Simulation summary

r2SCAN+D4 run on SbF₃ (P2₁3) finished: mean atomic volume = 17.9 Å^3/atom [lab value: SbF3 (Ama2): volume = 16.76 Å³/atom (diffraction)]
r2SCAN run on LiBeH₃ (P1̄) finished: mean atomic volume = 9.2 Å^3/atom [lab value: LiBeH3 (Pnma): volume = 6.30 Å³/atom (diffraction)]
r2SCANh run on ordered LiMg₀.₅Zn₀.₅P (P4̄m2) finished: mean atomic volume = 16.7 Å^3/atom
r2SCANh run on Li₅TlO₃ (P3m1) finished: mean atomic volume = 11.0 Å^3/atom
r2SCAN run on HfTaO₃N (P2₁) finished: mean atomic volume = 11.2 Å^3/atom
r2SCAN run on FeCr₂N₄ (Fd3̄m) finished: mean atomic volume = 9.8 Å^3/atom
r2SCAN run on Na₃AgC₄ (C2/m) finished: mean atomic volume = 18.1 Å^3/atom
r2SCAN run on K₂TaO₃F (I4mm) finished: mean atomic volume = 15.3 Å^3/atom
PBE run on Na₂CaBr₄ (Cmmm) finished: mean atomic volume = 32.0 Å^3/atom
r2SCAN+rVV10 run on MgMnS3 (Fddd) finished: mean atomic volume = 18.6 Å^3/atom
PBE run on Li₂LaGaSe₄ (I4̄2m) finished: mean atomic volume = 23.2 Å^3/atom
r2SCAN+rVV10 run on Al₃PS₃ (Cm) finished: mean atomic volume = 21.2 Å^3/atom